Calculated properties

At the r2SCAN level, ScTa₂Pt₉ (#123) shows a volume of 15.7 Å³/atom. At the r2SCAN+rVV10 level, FrTiPo₂ (#15) shows a first-neighbor distance r(Ti–Po) of 2.75 Å and a first-neighbor distance r(Fr–Po) of 4.02 Å. According to r2SCAN, Cs2KGdF6 (I4/m) has a DOS effective mass m_d* of the conduction band of 31 m0, an effective density of states at the conduction band edge at room temperature of 4.3e+21 per cm³, an energy distance to the next-lowest conduction band with the same spin orientation of 0.15 eV, a ΔE from CBM to opposite-spin CBM of 0.22 eV, an effective mass of holes of 23 m0 and a DOS effective mass m*_DOS (holes) of 25 m0. At the r2SCAN level, Co₂S₃ (#167) shows a G of 96.7 GPa, an E of 237 GPa, a Poisson's ratio of 0.23, a density of 5.10 g/cm³, a B of 144 GPa and a universal elastic anisotropy (A_U) of 0.33. In the lab, Co2S3 (phase not stated) shows a density of 4.8 g/cm³. At the r2SCAN level, LaY2Ag2 (Cmcm) shows an unscreened Drude plasma energy of 3.21 eV, a minimum Drude plasma frequency over polarization directions of 2.09 eV, an energy of the lowest-lying plasmon of 11.17 eV, a localized surface plasmon resonance quality factor −ε_1/ε_2 at 633 nm of 0.34, an absorptance averaged over the solar spectrum in the opaque limit of 40 % and a daylight transmittance of a 10 nm film of 35 %. According to r2SCAN, Zn₂TiO₄ (#12) has a theoretical volume deformation potential of the minimum direct band gap of -2.70 eV and a B of 42.7 GPa. When Zn2TiO4 (alloy, Fd-3m) is measured, the bulk modulus is 162 GPa (synchrotron XRD in a diamond-anvil cell). At the r2SCAN level, NdErO₂(CN₂) (#156) shows a ΔH_f of -2.34 eV atom⁻¹. At the r2SCAN level, Y2Rh2Sb (Immm) shows an elastic constant C44 of 13.2 GPa, an elastic constant C55 of 29.5 GPa and an elastic constant C66 of 43.9 GPa. According to r2SCAN, MoGe2 (P6222) has a magnitude of e²qQ/h at the Ge site of 28.8 MHz and a frequency of the uppermost Ge NQR line of 4.50 MHz. At the r2SCAN+rVV10 level, Na₂PuBr₅ (#63) shows a modulus of the Pu atomic spin moment with SO coupling of 4.61 μ_B and a total spin magnetization with SOC of 4.86 μB per formula unit. According to r2SCAN with spin–orbit coupling, Ca₅Si₂As₆ (#55) has a SOC-induced valence-band spin splitting of 0.00 meV, a coefficient α of the SOC-induced valence-band spin splitting of 0.00 eV Å, a conduction-band spin splitting Δ_c of 0.00 meV and a conduction-band spin-splitting coefficient α of 0.00 eV Å. According to r2SCAN+rVV10, AlPS4 (P21/c) has a formation energy relative to the convex hull of 0.0 meV atom⁻¹, a cohesion energy of 3.95 eV atom⁻¹ and a density of 2.23 g/cm³. According to r2SCAN, Pt₆TlSn (#123) has a distance between nearest platinum atoms of 2.82 Å, a first-neighbor distance r(Pt–Sn) of 2.82 Å and a first-neighbor distance r(Pt–Tl) of 2.86 Å. At the r2SCAN+U level, Fr₂NaVF₆ (#12) shows a zz component of the Na electric-field-gradient tensor in its principal axis system of -0.024 ×10²¹ V/m², an asymmetry parameter of the electric field gradient at Na of 0.47, a magnitude of e²qQ/h at the Na site of 0.061 MHz and a frequency of the uppermost Na NQR line of 0.032 MHz. According to r2SCAN+rVV10, CrP₂S₆ (#146) has a g(E_F) of 0.65 per eV per atom. According to r2SCAN, MnZn₂Ga (#139) has a volume of 14.3 Å³/atom. At the r2SCAN level, IrF₄ (#19) shows a first-neighbor distance r(Ir–F) of 1.85 Å. At the r2SCAN+rVV10 level, CrMoSe₄ (#187) (remark: metallic, and in good metals electrons carry most of the heat) shows a ratio of bulk modulus to shear modulus of 1.60, a longitudinal wave velocity of 3.59 km s⁻¹, a transverse speed of sound of 2.10 km s⁻¹, an average speed of sound of 2.33 km s⁻¹, a θ_D of 253 K and a minimal lattice thermal conductivity (k_min) of 0.58 W/mK. At the r2SCAN+rVV10 level, NaSrPu₂Te₄ (#10) shows a ΔH_f of -1.56 eV atom⁻¹. At the r2SCAN level, Zr₆VGa₂ (#189) shows a λ_dip (reflectance) of 450 nm and a reflectivity at the bottom of the spectral dip of 48 %. According to r2SCAN+U, MnRh2IrO8 (Cmmm) has a worst-axis ρ_0λ of 36.4 ×10⁻¹⁶ Ω m² and a charge-current spin polarization P_j of 18 %. At the r2SCAN level, Ti₆RhBi₂ (#189) shows a log-log slope of magnetic moment versus volume of 5.28 and a B of 105 GPa. According to r2SCAN+rVV10 shifted to the HSE06 gap, C₁₂H₁₁N₅O₂S (#7) has a theoretical absorption threshold measured from the band-gap energy of 0.09 eV, a threshold energy for direct absorption of 10 per micrometer of 2.77 eV, a direct optical absorption coefficient α at λ = 589 nm of 0.00 per μm and a theoretical maximum power conversion efficiency of a 0.5 μm thick solar cell from direct absorption of 9.7 %. According to r2SCAN+rVV10, Rb₂Sc₂PaTe₆ (#12) has a magnitude of e²qQ/h at the Sc site of 1.62 MHz and a frequency of the uppermost Sc NQR line of 0.345 MHz.